Calculated properties

compound & symmetry & case & lab value & method & remark & result \\
\hline
Mg4La2PtPd & Amm2 & (010) surface, 4.3 Å film & - & WC & doubtful & density of states within about 0.2 eV of the Fermi energy 0.594 states/eV per atom \\
V3Mo2 & R-3m & (11-20) surface, 6.3 Å film & - & r²SCAN & - & density of states within about 0.2 eV of the Fermi energy 1.258 states/eV per atom \\
monoclinic Ag-Cu-In compound Ag2CuIn4 & C2/m, #12 & - & - & HSE12s & - & density of states within about 0.2 eV of the Fermi energy 0.333 states/eV per atom \\
BaPdCuGa & R3m & (11-20) surface, 6.6 Å film & - & WC & - & density of states within about 0.2 eV of the Fermi energy 0.537 states/eV per atom \\
hexagonal Hf-Zr-Pd-In compound HfZrPd4In2 & P-6m2, #187 & - & - & SOGGA & - & density of states within about 0.2 eV of the Fermi energy 0.601 states/eV per atom \\
orthorhombic Au-Ag-In compound Au3Ag2In(100) & Pmmn, #59 & 9.6 Å film & - & r2SCAN+SOC & - & density of states within about 0.2 eV of the Fermi energy 0.322 states/eV per atom \\
hexagonal lanthanum nickel germanide LaNiGe & P63/mmc, #194 & - & - & r2SCAN+rVV10 & - & density of states within about 0.2 eV of the Fermi energy 1.010 states/eV per atom \\
orthorhombic Ca-Cu-In compound CaCuIn2(010) & Cmcm, #63 & 10.6 Å film & - & LDA & - & density of states within about 0.2 eV of the Fermi energy 0.357 states/eV per atom \\
MoNi2 & - & (001) film, about 8 Å thick ({0001} on the underlying hexagonal axes) & - & r²SCAN & - & density of states within about 0.2 eV of the Fermi energy 0.859 states/eV per atom \\
trigonal barium scandium sulfide BaSc2S3(11-20) & P-3m1, #164 & 7.6 Å film & - & optB88-vdW & - & density of states within about 0.2 eV of the Fermi energy 0.649 states/eV per atom \\
Ba2Cu3O5 & Immm & (010) surface, 7.9 Å film & - & HISS & - & density of states within about 0.2 eV of the Fermi energy 0.264 states/eV per atom \\
YNi4P2 & P42/mnm & (001) surface, 5.3 Å film & - & PBEsol & - & density of states within about 0.2 eV of the Fermi energy 0.921 states/eV per atom \\
Ti2SnN & P63/mmc & (11-20) surface, 4.7 Å film & - & HSE06 & - & density of states within about 0.2 eV of the Fermi energy 0.441 states/eV per atom \\
monoclinic Pd-Cu-In compound Pd4CuIn(010) & C2/m, #12 & 7.6 Å film & - & PBEsol & doubtful & density of states within about 0.2 eV of the Fermi energy 0.638 states/eV per atom \\
In3AlN2As2 & Cm & - & - & PBEsol & - & density of states within about 0.2 eV of the Fermi energy 0.149 states/eV per atom \\
Pd6CuGa5 & P2/m & (001) surface, 18.4 Å film & - & HSE12s & - & density of states within about 0.2 eV of the Fermi energy 0.288 states/eV per atom \\
orthorhombic Ba-Ir-Pd-In compound Ba2IrPdIn4 & Amm2, #38 & - & - & TASK & - & density of states within about 0.2 eV of the Fermi energy 0.406 states/eV per atom \\
orthorhombic Ce-Al compound CeAl & Cmcm, #63 & - & ordered moment = 1.72 μB (polycrystal, for Ce, neutron scattering) & BEEF-vdW & - & density of states within about 0.2 eV of the Fermi energy 2.365 states/eV per atom; spin polarisation in the vicinity of the Fermi level 62.04 %; largest local magnetic moment (spin contribution) 0.779 Bohr magnetons \\
tetragonal Ta-Pt-Ni-Cu compound TaPtNiCu(100) & I-4m2, #119 & 5.7 Å film & - & PBEsol & - & density of states within about 0.2 eV of the Fermi energy 0.958 states/eV per atom \\
Ti-Ta-Al compound TiTaAl & - & (10-10) slab, about 8 Å thick, with Cd for the outermost Al & - & HSE06 & - & density of states within about 0.2 eV of the Fermi energy 0.709 states/eV per atom \\
monoclinic Pd-Ag-Zn compound Pd8AgZn2(100) & C2/m, #12 & 19.6 Å film & - & HSE06 & - & density of states within about 0.2 eV of the Fermi energy 0.425 states/eV per atom \\
monoclinic hafnium zirconium tantalum selenide Hf2ZrTaSe8 & Pm, #6 & free-standing 2D crystal, 1 layer & - & HSE06+D3(BJ) & - & density of states within about 0.2 eV of the Fermi energy 0.191 states/eV per atom \\
rhombohedral Sr-Ni-Ga compound Sr3Ni3Ga4(11-20) & R3m, #160 & 20.5 Å film & - & vdW-DF2 & - & density of states within about 0.2 eV of the Fermi energy 0.561 states/eV per atom \\
orthorhombic Pd-Al compound Pd2Al(100) & Pnma, #62 & 5.4 Å film & - & r²SCAN & - & density of states within about 0.2 eV of the Fermi energy 0.466 states/eV per atom \\